Task: estimate the DFT-HSE06 result for a S dopant on an O site (site 1 of 3) in keatite (SiO₂) (P4₃2₁2) (1/24 substitution).
Answer: substitutional energy 3.8 eV

Q: What does DFT-r2SCAN give for CsBH₄ (F-43m)?
A: The atomic volume is 16 Å³/atom.

Q: What does HISS give for Pb₂FeTaO₆ (Amm2) (remark: not the ground state)?
A: The theoretical width of the largest electronic gap close to EF is 3.179 eV, the theoretical energy separation between the highest filled and lowest empty states is 3.179 eV and the maximum local spin moment is 4.192 μ_B.
Measurements on Pb2FeTaO6 (alloy, R3m) find an ordered moment of 3.08 μB (for Fe, 10 K, neutron powder diffraction).

Task: estimate the DFT-r2SCAN result for a (100) slab of Sr₂Ca₂SbBiO (I4mm) (11.9 Å thick).
Answer: ⟨dNN⟩ 2.744 Å, film thickness (nucleus to nucleus) 9.916 Å and minimum interatomic distance 2.317 Å

Task: estimate the DFT-r2SCAN result for a neutral vacancy on the Zr sublattice in Zr₃PdNiCuAl₃ (P-6) (27-atom host supercell).
Answer: average outward displacement of the defect's nearest neighbors -0.029 Å and largest displacement of a host atom 0.113 Å

Task: estimate the DFT-PBEsol result for an In dopant on an Os site in Cs₂K₂OsO₄ (C2/m) (1/4 substitution).
Answer: substitutional energy 0.1 eV

Task: estimate the DFT-r2SCAN result for Ca₂Pd (P-62m).
Answer: a 7.923 Å, length of lattice vector c 4.457 Å, ρ 3.836 g/cm^3, ⟨dNN⟩ 3.082 Å and minimum interatomic distance 2.987 Å

Task: estimate the DFT-r2SCAN result for Li₂MgZrSe₄ (P2/m).
Answer: atomic volume 21 Å³/atom

Task: estimate the WC result for a neutral Mg-on-Si antisite in Mg2Si (Fm-3m) (48-atom cell).
Answer: maximum local spin moment 0.000 μ_B

Q: What does MACE-MPA-0 (machine-learned potential) give for a neutral Nb-on-Sn antisite defect (site 2 of 2) in NbMoSn₂S₈ (Pmm2) (vs. pure elements, 24 atoms/cell) (remark: doubtful: it includes the strain energy of another functional's geometry)?
A: The E_form is -3.0 eV.

Task: estimate the r²SCAN+SOC result for BaPt₄Si₄ (I4/m).
Answer: density of states within about 0.4 eV of the Fermi energy 0.261 states/eV per atom

Q: What does DFT-r2SCAN give for the (110) surface of RhPdZnAl (P4mm) (4.3 Å film)?
A: The surface energy is 1.7 J/m2.

Q: What does HSE12 give for the (10-10) surface of RuCoCu (P-3m1) (4.5 Å film) (remark: doubtful: the run may have ended in a false, metastable or unconverged electronic or spin state)?
A: The magnetic moment is 1.0 Bohr magnetons per atom.

Task: estimate the DFT-r2SCAN result for HfTiPtS6 (P3m1).
Answer: theoretical width of the largest electronic gap close to EF 0.566 eV and theoretical energy separation between the highest filled and lowest empty states 0.566 eV

Q: What does DFT-r2SCAN give for P substituting for S (next to 3 Sn) in HfSn3S6Se2 (C2/m) (1 in 12)?
A: The a is 12.87 Å, the lattice parameter b is 7.608 Å, the length of lattice vector c is 7.368 Å, the average distance from the dopant site to its 3 nearest neighbors is 2.593 Å and the volume change per atom is 0.968 %.

Q: What does vdW-DF-cx give for an Au dopant on an Ag site (site 2 of 4) in AgVO₃ (P1) (1/8 substitution) (remark: doubtful: it includes the strain energy of another functional's geometry)?
A: The substitutional energy is 1.4 eV.